| formula | space group | system | theory | remark | ω_max(Γ) [1/cm] | measured |
|---|---|---|---|---|---|---|
| hexagonal B2NP | P-6m2 | - | GFN1-xTB (tight binding) | doubtful: it relaxed to a cell whose proportions differ from the given one's by over 8%; without LO-TO splitting | 1362 | - |
| rhombohedral GeIn2S | R3m | - | PBE | without LO-TO splitting | 219 | - |
| InGa3Al2P6 | Cm | - | GFN1-xTB (tight binding) | without LO-TO splitting | 394 | - |
| orthorhombic FeNi2Rh | Pmm2 | - | MACE-MPA-0 (machine-learned potential) | without LO-TO splitting | 245 | - |
| BiS3Sb | - | free-standing 2D crystal, in the BiSbSe3 lattice | PBE | without LO-TO splitting | 243 | - |
| trigonal MgS3Zn2 | P3m1 | - | PBEsol | without LO-TO splitting | 379 | - |
| HgLiTe | Pnma | - | PET-OMat-S (machine-learned potential) | without LO-TO splitting | 274 | - |
| rock salt NZr | - | +2.4% biaxial strain parallel to (001), zero out-of-plane strain | WC | without LO-TO splitting | 487 | - |
| zinc blende GeSi | - | +1.2% (110) biaxial strain | GFN1-xTB (tight binding) | without LO-TO splitting | 327 | Si0.5Ge0.5 (diamond-type random alloy, Fd-3m): highest zone-centre phonon 490 cm⁻¹ (film, 300 K, Raman scattering) |
| tetragonal AsNi2SbZn2 | P4mm | uniaxial strain ε = -1% along [001] | PET-OMat-S (machine-learned potential) | without LO-TO splitting | 226 | - |
| Sc2GeSiO7 | Cm | - | SevenNet-l3i5 (machine-learned potential) | without LO-TO splitting | 1038 | - |
| In | I41/amd | - | PBEsol | without LO-TO splitting | 121 | - |